Calculated properties

Experimentally, PbO2 (P42/mnm) has a volume of 13.87 Å³/atom (diffraction).
Q: What does HSE06+D3 give for PbO2 in P42/nmc?
A: The volume is 12.5 Å³ per atom.

Task: estimate the r2SCAN meta-GGA result for monoclinic Ta6AsSe in No. 11.
Answer: magnetic moment 0.00 μB per atom

Task: estimate the VASP (PBE) result for Pd-on-Pd(100) growth (strain +2%, substrate temperature 400 K, deposition rate 0.5 ML/s).
Answer: terrace barrier 0.761 eV, descent barrier 0.899 eV, log10 of the islands per cm² 13.03, seed left bare at 1 ML 29.1 % and atoms swapped into the seed 0.0 %

Task: estimate the learned potential, on a structure that it relaxed and DFT didn't result for a (110)-oriented orthorhombic DyCo2NiB2 surface in No. 65.
Answer: adsorption energy of N by a learned potential, which relaxed the structure -1.41 eV